Computed values

r²SCAN gives cobalt cadmium mercury silicide (Co6CdHg2Si3) in Cmmm, orthorhombic (remark: without LO-TO splitting) a highest optical phonon frequency at Γ of 392 cm-1.
GGA-PBEsol predicts that intermetallic ErV2 in P6/mmm, hexagonal has a cell volume per atom of 17 Å3/atom.
r2SCAN+rVV10 predicts that SnC2N2Se2 in P-1, triclinic has a distance from Sn to its farthest first-shell neighbor of 2.281 Å.
DD-RSH-CAM gives sodium tin iodide (Na2SnI4) in Cmmm, orthorhombic a calculated VBM–CBM gap of 3.6 eV.
DFT-LDA gives intermetallic MnNi6Ga in P-6m2, hexagonal a magnetization M of 0.5 Bohr magnetons per atom.
PBEsol+DMFT gives cubic BaNbO3 (at a pressure of 6 GPa) a largest screened d-shell local moment in the paramagnetic phase of 0.163 μB, a maximum equal-time d-shell moment of 1.482 μB and a quasi-particle mass in units of the bare band mass of 1.219.
DFT-LDA predicts that intermetallic Ru2Pt4CoCu in C222, orthorhombic has a magnetization M of 0.2 Bohr magnetons per atom.
r²SCAN gives AlGaNb2O8 in Cm (-0.5% uniaxial strain along [001]) a cell volume per atom of 12 Å3/atom.
r²SCAN gives ZnIn4P4Te in R3m a calculated VBM–CBM gap of 0.8 eV.
When CuAlS2 (I-42d) is measured, the volume is 18.57 Å³/atom (diffraction). revM06 predicts that chalcopyrite CuAlS2 in I-42d has a cell volume per atom of 19 Å3/atom.
MACE-MPA-0 (machine-learned potential) predicts that intermetallic Fe5Co2Pt in R3m, rhombohedral has an elastic modulus C44 of 63.04 GPa, a ν_VRH of 0.335, a polycrystalline longitudinal elastic wave velocity v_l of 5.426 km/s, a shear sound speed (polycrystalline) of 2.705 km/s and a Debye temperature (elastic) of 390.4 K.
r2SCAN+D3(BJ) predicts that In4SSeTe4 in Cm (on the lattice of Sb4SSeTe4) has an average nearest-neighbor distance of 2.750 Å and a mean In-site bond distance (CN = 6) of 2.981 Å.
GGA-PBEsol gives intermetallic Hf3Rh5 in Pbam, orthorhombic an enthalpy of formation of -0.9 eV per atom.
HISS predicts that C10H6Ga2F4N4 in C2/m, monoclinic (+3% strain applied along the [001] axis) (remark: doubtful) has a directionally averaged hole effective mass (harmonic mean) of 2.838 mₑ.
GGA-PBEsol predicts that Ta4NbMo5 in P4/mmm (+2.25% shear strain between [100] and [001]) has an electronic DOS in a window of about ±0.2 eV centered on the Fermi energy of 0.635 states/eV per atom, a total energy per atom referenced to zero strain of 1.585 meV per atom and a stress in shear of 1.504 GPa.
N12 predicts that intermetallic FeCo2Pt4Ni in P2/m, monoclinic (remark: doubtful: it includes the strain energy of another functional's geometry) has an enthalpy of formation of -0.1 eV per atom.
HSE gives intermetallic SrCaAu2Sn2 in P-3m1, trigonal an electronic DOS in a window of about ±0.2 eV centered on the Fermi energy of 0.255 states/eV per atom.
r²SCAN gives rhombohedral LaAlO3 (+1% biaxial strain parallel to (10-10)) a total energy per atom referenced to zero strain of 1.879 meV per atom and a mean in-plane normal stress in the tension-positive convention of 3.562 GPa.
HSE12 predicts that BaBiN3 in Pm-3m has a calculated VBM–CBM gap of 0.0 eV.
GFN1-xTB (tight binding) predicts that Sn9Si7 in P3m1 (-0.75% biaxial strain in the (0001) plane) has a cell volume per atom of 28 Å3/atom.
MACE-MPA-0 (machine-learned potential) predicts that Ge6SnS3Se4 in Cm, monoclinic has a polycrystalline shear modulus in the Voigt-Reuss-Hill approximation of 15.46 GPa, a Hill Young's modulus E_H of 40.37 GPa, a ν_VRH of 0.306, a polycrystalline longitudinal elastic wave velocity v_l of 3.345 km/s, a shear sound speed (polycrystalline) of 1.769 km/s and a Debye temperature (elastic) of 206.4 K.
PET-MAD-S 1.6 (machine-learned potential) gives Pd5ZnBi in P4/mmm an enthalpy of formation of -0.3 eV per atom.
GGA-PBEsol gives Ga2BN3 in Imm2, orthorhombic (at a pressure of 2.5 GPa) (remark: without LO-TO splitting) a highest optical phonon frequency at Γ of 927 cm-1.
PET-OMat-S (machine-learned potential) predicts that Nb2Rh in Fmmm has a cell volume per atom of 17 Å3/atom.
optPBE-vdW gives strontium zinc bismuth hydride (SrZnBiH) in P3m1, trigonal a calculated minimum vertical band gap of 0.301 eV.
r2SCAN+D3(BJ) predicts that intermetallic TiNb2Ga3 in Cmmm, orthorhombic (at the lattice parameters of TiV2Ga3) has a calculated VBM–CBM gap of 0.0 eV.
rVV10 predicts that gamma-N (at a pressure of 1 GPa) (remark: doubtful: two programs disagree under rVV10) has a cell volume per atom of 17 Å3/atom.
HSE predicts that BaMg2P2O8 in P-3 (-3% biaxial strain in the (0001) plane) has a strain perpendicular to the (0001) plane of 3.105 %.
r²SCAN predicts that osmium germanide (Os3Ge) in Pm-3m, cubic (remark: doubtful) has a cell volume per atom of 14 Å3/atom.
vdW-DF-cx predicts that lead zinc oxide (PbZn2O3) in Immm, orthorhombic has an enthalpy of formation of -1.4 eV per atom.
In the lab, GaPO4 (trigonal, P3121) shows a formation enthalpy of -1413 kJ/mol. HSE gives CrVO4-type GaPO4 (remark: doubtful: it includes the strain energy of another functional's geometry) an enthalpy of formation of -2.2 eV per atom.
GGA-PBEsol gives L10 NiFe (+1.5% strain applied along the [110] axis) (remark: without LO-TO splitting) a highest optical phonon frequency at Γ of 301 cm-1.